* chalcopyrite AgInS2 in I-42d: DFT-r2SCAN atomic volume 24.6 Å^3/atom [experiment: volume = 24.16 Å³/atom (diffraction)]
* Al39MgMo8 in C2, monoclinic: DFT-r2SCAN D(E) averaged from about 0.4 eV below to about 0.4 eV above E_F 0.188 states/eV per atom
* PdK2F3Br in Amm2, orthorhombic: DFT-HSE06 average electron effective mass 1.26 m₀
* Al2Ti8CN5 in P-3m1, trigonal: DFT-PBEsol incompressibility 208 GPa
* YMg5 in R32, rhombohedral, neutral Y vacancy, 24-atom supercell: DFT-r2SCAN D(E) averaged from about 0.4 eV below to about 0.4 eV above E_F 0.573 states/eV per atom
* WNbHfC3(11-20) slab in P3m1, trigonal, t_film = 9.5 Å: DFT-r2SCAN vacuum work function 3.68 eV
* wurtzite MgSe, Ga-on-Mg substitution, 1 out of 24: DFT-r2SCAN total spin moment per cell 1 μB, maximum local spin moment 0.269 μB
* In2Ga4PSb5 in P3m1, neutral Sb vacancy (site 5 of 5), 48-atom cell: DFT-PBEsol (remark: doubtful) total spin moment per cell 0.312 μB, maximum local spin moment 0.019 μB
* Ca2SrTe3(001) slab in Immm, orthorhombic, t_film = 6.8 Å: DFT-PBEsol conduction band minimum below the vacuum level 3.23 eV
* Zn2NiPd3(010) slab in Cmmm, orthorhombic, t_film = 19.0 Å: DFT-PBEsol surface energy 1.67 J m-2
* chalcopyrite AgAlS2 in I-42d, Fe substituting for Al, 10% Fe: r²SCAN+rVV10 total spin moment per cell 5 μB, maximum local spin moment 3.673 μB
* InCuMg2S4 in I-42m, tetragonal: DFT-HSE06 a-axis length 5.626 angstrom, lattice parameter c 11.19 angstrom, density ρ 3.330 g/cm3, average nearest-neighbor distance ⟨d_NN⟩ 2.399 angstrom, minimum atomic pair distance r_min 2.366 angstrom
* Pt2CuGa in P4/mmm: PET-OMat-S (machine-learned potential) atomic volume 14.4 Å^3/atom
* AgHf in P4/nmm, tetragonal: DFT-PBEsol formation enthalpy -0.15 eV per atom
* GeSi3 in Pmmn, (100) surface, 7.8 Å film, hydrogen-capped: DFT-r2SCAN conduction band minimum below the vacuum level 3.36 eV
* BaNi4O8 in R-3m: DFT-r2SCAN D(E) averaged from about 0.4 eV below to about 0.4 eV above E_F 0.491 states/eV per atom, spin polarization around the Fermi energy 85.55 %, maximum local spin moment 1.079 μB
* GaSeS in P1, triclinic: DFT-HSE06 (remark: doubtful: it includes the strain energy of another functional's geometry) formation enthalpy -0.52 eV per atom
* ZnAl2SnN4 in Pm, Bi substituting for Sn, 1 in 4: DFT-PBEsol total spin moment per cell 0.969 μB, maximum local spin moment 0.253 μB
* Zn2SnRb2Te4(010) slab in C2/m, monoclinic, t_film = 6.7 Å: HISS+SOC E_vac − E_VBM 3.55 eV
* RbO8 in P-1, triclinic: DFT (LDA) D(E) averaged from about 0.4 eV below to about 0.4 eV above E_F 0.339 states/eV per atom
* CuCaBaO3(100) slab in C2/m, monoclinic, t_film = 12.4 Å: DFT-HSE06 D(E) averaged from about 0.2 eV below to about 0.2 eV above E_F 0.086 states/eV per atom
* hexagonal CrSi2: sX-LDA calculated largest energy gap near the Fermi level 1.603 eV, calculated occupied-unoccupied gap 1.603 eV [experiment: band gap = 0.35 eV (C40, single crystal)]
* Al8ZrB18 in C2/c, monoclinic, intermediate pair configuration: optB88-vdW D(E) averaged from about 0.4 eV below to about 0.4 eV above E_F 0.143 states/eV per atom
* InZr4C2Se in P-6m2, hexagonal, neutral In vacancy, 32-atom supercell, referenced to the pure elements: DFT (LDA) (remark: doubtful: it includes the strain energy of another functional's geometry) energy of formation 3.03 eV